Calculated properties

DFT-PBE run on wurtzite ZnSe finished: elastic constant C33 = 110.3 GPa, elastic constant C44 = 22.36 GPa, Poisson's ratio (Hill average) = 0.297, longitudinal speed of sound in a polycrystal = 4.254 km/s, transverse speed of sound in a polycrystal = 2.284 km/s, elastic Debye temperature = 264.8 K [measured: ZnSe (F-43m): Poisson's ratio = 0.29, longitudinal speed of sound = 4.58 km/s, transverse speed of sound = 2.46 km/s, Debye temperature = 271 K]
DFT-PBEsol run on ScInN2 [P3m1, #156] finished: elastic constant C33 = 157.6 GPa, elastic constant C44 = 48.30 GPa, Poisson's ratio (Hill average) = 0.349, longitudinal speed of sound in a polycrystal = 6.181 km/s, transverse speed of sound in a polycrystal = 2.980 km/s, elastic Debye temperature = 406.3 K
DFT-PBEsol run on Cd2LaGe2 [P-3m1, #164] finished: elastic constant C33 = 94.59 GPa, elastic constant C44 = 13.30 GPa, Drude plasma energy (mean over directions) = 4.669 eV, Drude plasma energy (in the basal plane) = 4.579 eV, Drude plasma energy (along c) = 4.846 eV, resistivity times mean free path, ρλ (mean over directions) = 15.42 10⁻¹⁶ Ω m²
DFT-PBEsol run on Sb4C3 [R-3m, #166] finished: elastic constant C33 = 77.48 GPa, elastic constant C44 = 23.37 GPa, Poisson's ratio (Hill average) = 0.237, longitudinal speed of sound in a polycrystal = 4.101 km/s, transverse speed of sound in a polycrystal = 2.408 km/s, elastic Debye temperature = 301.5 K
DFT-PBEsol run on 2H-Si finished: elastic constant C33 = 211.3 GPa, elastic constant C44 = 47.33 GPa, Poisson's ratio (Hill average) = 0.234, Vickers hardness (empirical estimate) = 9.162 GPa, longitudinal speed of sound in a polycrystal = 8.663 km/s, transverse speed of sound in a polycrystal = 5.103 km/s [measured: Si (Fd-3m): Poisson's ratio = 0.223 (isotropic aggregate from single-crystal data), microindentation hardness = 1100 kgf/mm², or 10.79 GPa (293 K, as cast), longitudinal speed of sound = 8.43 km/s (approximate), transverse speed of sound = 5.34 km/s]
DFT-PBEsol run on alpha-GeTe [R3m, #160], under 3 GPa pressure finished: elastic constant C33 = 84.14 GPa, elastic constant C44 = 63.87 GPa, Poisson's ratio (Hill average) = 0.210, longitudinal speed of sound in a polycrystal = 4.225 km/s, transverse speed of sound in a polycrystal = 2.560 km/s, elastic Debye temperature = 289.1 K [measured: GeTe (R3m) at ambient pressure: Poisson's ratio = 0.27 (resonant ultrasound spectroscopy at room temperature), longitudinal speed of sound = 2.98 km/s (polycrystal, 300 K, resonant ultrasound), transverse speed of sound = 1.8 km/s (polycrystal, resonant ultrasound spectroscopy); GeTe (trigonal, distorted NaCl, R3m) at ambient pressure: Debye temperature = 205 K (calorimetric, 3-D Debye fit to heat capacity, 50 K to room temperature)]
DFT-PBEsol run on SiGe [R-3m, #166] finished: elastic constant C33 = 172.5 GPa, elastic constant C44 = 50.49 GPa, Poisson's ratio (Hill average) = 0.220, Vickers hardness (empirical estimate) = 8.478 GPa, longitudinal speed of sound in a polycrystal = 6.309 km/s, transverse speed of sound in a polycrystal = 3.782 km/s
DFT-PBEsol run on NbTaVC3 [I4mm, #107] finished: elastic constant C33 = 656.9 GPa, elastic constant C44 = 174.6 GPa, Poisson's ratio (Hill average) = 0.224, longitudinal speed of sound in a polycrystal = 7.947 km/s, transverse speed of sound in a polycrystal = 4.740 km/s, elastic Debye temperature = 716.1 K
DFT-PBEsol run on delafossite CuYO2 [R-3m, #166] finished: elastic constant C33 = 290.5 GPa, elastic constant C44 = 13.56 GPa, Poisson's ratio (Hill average) = 0.376
DFT-PBEsol run on ZnCdS2 [P-4m2, #115] finished: elastic constant C33 = 92.60 GPa, elastic constant C44 = 33.76 GPa, Poisson's ratio (Hill average) = 0.346, longitudinal speed of sound in a polycrystal = 4.710 km/s, transverse speed of sound in a polycrystal = 2.286 km/s, elastic Debye temperature = 273.8 K
PBE+D3(BJ) run on 2H-SnS2 [P-3m1, #164], +1.5% (0001) biaxial strain finished: elastic constant C33 = 28.05 GPa, elastic constant C44 = 12.26 GPa, energy relative to the unstrained cell = 4.159 meV/atom, mean in-plane stress, positive in tension = 2.093 GPa, Poisson's ratio (Hill average) = 0.224 [measured: unstrained SnS2 (2H (also labelled 1T), trigonal berndtite, P-3m1): C33 = 39 GPa (single crystal, 295 K, rho*v_L^2 from time-domain Brillouin scattering velocity)]
DFT (r2SCAN) run on TaW2C3 [P-6m2, #187] finished: elastic constant C33 = 912.8 GPa, elastic constant C44 = 222.3 GPa, Drude plasma energy (mean over directions) = 4.056 eV, Drude plasma energy (in the basal plane) = 4.783 eV, Drude plasma energy (along c) = 1.898 eV, resistivity times mean free path, ρλ (mean over directions) = 14.23 10⁻¹⁶ Ω m²
DFT-PBEsol run on tetragonal rutile SnO2, under 4 GPa pressure finished: elastic constant C33 = 426.4 GPa, elastic constant C44 = 91.90 GPa, Poisson's ratio (Hill average) = 0.321 [measured: SnO2 (P42/mnm) at ambient pressure: C33 = 449 GPa (single crystal, ultrasonic pulse superposition), Poisson's ratio = 0.29 (single crystal, Voigt-Reuss-Hill average of ultrasonic elastic constants); SnO2 (cassiterite (rutile structure), P42/mnm) at ambient pressure: C44 = 103.1 GPa (298 K)]
DFT-PBEsol run on YNaSe2 [R-3m, #166] finished: elastic constant C33 = 58.29 GPa, elastic constant C44 = 23.44 GPa, Poisson's ratio (Hill average) = 0.236, longitudinal speed of sound in a polycrystal = 4.136 km/s, transverse speed of sound in a polycrystal = 2.431 km/s, elastic Debye temperature = 274.6 K
DFT-PBEsol run on Pd2CaP2 [I4/mmm, #139] finished: elastic constant C33 = 218.0 GPa, elastic constant C44 = 61.66 GPa, Poisson's ratio (Hill average) = 0.319, longitudinal speed of sound in a polycrystal = 5.554 km/s, transverse speed of sound in a polycrystal = 2.863 km/s, elastic Debye temperature = 376.4 K [measured: Debye temperature = 278 K (single crystal, calorimetric, relaxation calorimetry)]
DFT-PBEsol run on Cd2STe [P-4m2, #115] finished: elastic constant C33 = 60.21 GPa, elastic constant C44 = 19.44 GPa, Poisson's ratio (Hill average) = 0.365, longitudinal speed of sound in a polycrystal = 3.579 km/s, transverse speed of sound in a polycrystal = 1.653 km/s, elastic Debye temperature = 179.8 K
DFT (r2SCAN) run on RuIrCuPt [P4mm] finished: elastic constant C33 = 350.9 GPa, elastic constant C44 = 145.8 GPa, Drude plasma energy (mean over directions) = 5.928 eV, Drude plasma energy (in the basal plane) = 6.299 eV, Drude plasma energy (along c) = 5.104 eV, resistivity times mean free path, ρλ (mean over directions) = 8.014 10⁻¹⁶ Ω m²
DFT-PBEsol run on defect chalcopyrite CdGa2Te4 [I-4] finished: elastic constant C33 = 47.37 GPa, elastic constant C44 = 25.33 GPa, Poisson's ratio (Hill average) = 0.260, longitudinal speed of sound in a polycrystal = 3.059 km/s, transverse speed of sound in a polycrystal = 1.742 km/s, elastic Debye temperature = 182.7 K
DFT (r2SCAN) run on W4Nb [R-3m] finished: elastic constant C33 = 452.4 GPa, elastic constant C44 = 147.2 GPa, Drude plasma energy (mean over directions) = 7.002 eV, Drude plasma energy (in the basal plane) = 6.973 eV, Drude plasma energy (along c) = 7.060 eV, resistivity times mean free path, ρλ (mean over directions) = 9.583 10⁻¹⁶ Ω m²
DFT (LDA) run on GaScN2 [R-3m, #166] finished: elastic constant C33 = 456.9 GPa, elastic constant C44 = 107.5 GPa, Poisson's ratio (Hill average) = 0.270, longitudinal speed of sound in a polycrystal = 8.479 km/s, transverse speed of sound in a polycrystal = 4.762 km/s, elastic Debye temperature = 731.1 K
DFT (r2SCAN) run on AlTi2B [P63/mmc, #194] finished: elastic constant C33 = 235.7 GPa, elastic constant C44 = 87.25 GPa, Poisson's ratio (Hill average) = 0.218, longitudinal speed of sound in a polycrystal = 7.816 km/s, transverse speed of sound in a polycrystal = 4.696 km/s, elastic Debye temperature = 626.6 K
DFT-PBEsol run on Cu2TaZr [P-6m2, #187] finished: elastic constant C33 = 233.0 GPa, elastic constant C44 = 45.36 GPa, Drude plasma energy (mean over directions) = 4.312 eV, Drude plasma energy (in the basal plane) = 4.397 eV, Drude plasma energy (along c) = 4.137 eV, resistivity times mean free path, ρλ (mean over directions) = 13.81 10⁻¹⁶ Ω m²
DFT-PBEsol run on SiC [P3m1, #156] finished: elastic constant C33 = 501.5 GPa, elastic constant C44 = 129.4 GPa, Poisson's ratio (Hill average) = 0.180, longitudinal speed of sound in a polycrystal = 11.76 km/s, transverse speed of sound in a polycrystal = 7.347 km/s, elastic Debye temperature = 1092 K [measured: SiC (3C, F-43m): Debye temperature = 1200 K (300 K); SiC (phase not stated): longitudinal speed of sound = 11.99 km/s (ceramic, armour-grade tile, density 3.152 g/cm3, ultrasonic), transverse speed of sound = 7.6 km/s (macroscopically isotropic); SiC (α, P63mc): Poisson's ratio = 0.16 (ceramic, sintered)]
DFT-PBEsol run on LiYS2 [R-3m] finished: elastic constant C33 = 77.51 GPa, elastic constant C44 = 24.65 GPa, Poisson's ratio (Hill average) = 0.241, longitudinal speed of sound in a polycrystal = 5.332 km/s, transverse speed of sound in a polycrystal = 3.113 km/s, elastic Debye temperature = 381.3 K
DFT-PBEsol run on Hf2Ni3S2 [R-3m, #166] finished: elastic constant C33 = 288.4 GPa, elastic constant C44 = 53.85 GPa, Poisson's ratio (Hill average) = 0.334, longitudinal speed of sound in a polycrystal = 4.864 km/s, transverse speed of sound in a polycrystal = 2.429 km/s, elastic Debye temperature = 334.9 K
DFT-PBEsol run on Rh2SrGe2 [I4/mmm, #139] finished: elastic constant C33 = 122.4 GPa, elastic constant C44 = 64.24 GPa, Poisson's ratio (Hill average) = 0.239, longitudinal speed of sound in a polycrystal = 4.810 km/s, transverse speed of sound in a polycrystal = 2.818 km/s, elastic Debye temperature = 351.1 K
DFT-PBEsol run on VRb3O8 [I-42m, #121] finished: elastic constant C33 = 48.36 GPa, elastic constant C44 = 11.64 GPa, Poisson's ratio (Hill average) = 0.303, longitudinal speed of sound in a polycrystal = 3.759 km/s, transverse speed of sound in a polycrystal = 1.996 km/s, elastic Debye temperature = 265.2 K
DFT-PBEsol run on Al2BP3 [P3m1, #156] finished: elastic constant C33 = 237.6 GPa, elastic constant C44 = 46.10 GPa, Poisson's ratio (Hill average) = 0.264, Vickers hardness (empirical estimate) = 8.299 GPa, longitudinal speed of sound in a polycrystal = 8.282 km/s, transverse speed of sound in a polycrystal = 4.688 km/s
DFT-PBEsol run on ZnNa2 [I4/mcm, #140] finished: elastic constant C33 = 58.92 GPa, elastic constant C44 = 8.58 GPa, Drude plasma energy (mean over directions) = 5.291 eV, Drude plasma energy (in the basal plane) = 4.226 eV, Drude plasma energy (along c) = 6.947 eV, resistivity times mean free path, ρλ (mean over directions) = 15.05 10⁻¹⁶ Ω m²
DFT-PBEsol run on 2H-CuGaO2 [P63/mmc] finished: elastic constant C33 = 497.7 GPa, elastic constant C44 = 30.21 GPa, Poisson's ratio (Hill average) = 0.336, longitudinal speed of sound in a polycrystal = 6.320 km/s, transverse speed of sound in a polycrystal = 3.145 km/s, elastic Debye temperature = 473.3 K
DFT-PBEsol run on TiZrVN3 [I4mm, #107] finished: elastic constant C33 = 515.2 GPa, elastic constant C44 = 118.7 GPa, Poisson's ratio (Hill average) = 0.263, longitudinal speed of sound in a polycrystal = 8.742 km/s, transverse speed of sound in a polycrystal = 4.957 km/s, elastic Debye temperature = 760.3 K
DFT-PBEsol run on ZrSiC2 [P3m1, #156] finished: elastic constant C33 = 224.4 GPa, elastic constant C44 = 33.35 GPa, Poisson's ratio (Hill average) = 0.356, longitudinal speed of sound in a polycrystal = 7.213 km/s, transverse speed of sound in a polycrystal = 3.415 km/s, elastic Debye temperature = 484.8 K